orthorhombic Mn3FeOs4 (Amm2) by r2SCAN → theoretical VBM–CBM gap 0.0 eV
Ag12Cd6Sn4TaMoTe12Se12 (C2) by HSE06 → theoretical VBM–CBM gap 0.3 eV
tetragonal BaLaMgFeO5 (P4mm) by HSE06 → theoretical VBM–CBM gap 3.7 eV
monoclinic MgVO2 (P2/c) by r2SCAN → theoretical VBM–CBM gap 2.0 eV
tetragonal LiZnAlAs2 (P-4m2) by HSE06 → theoretical VBM–CBM gap 1.6 eV
cubic Cs2LiScCl6 (Fm-3m) by DD-RSH-CAM with spin-orbit coupling → theoretical VBM–CBM gap 7.6 eV
cubic Sr2HfSiO6 (Fm-3m) by HSE06 → theoretical VBM–CBM gap 6.0 eV
SrGeO3 (Pm-3m), start: r²SCAN by GW (G₀W₀@r²SCAN) → theoretical VBM–CBM gap 2.6 eV [experiment: band gap = 2.7 eV (cubic perovskite)]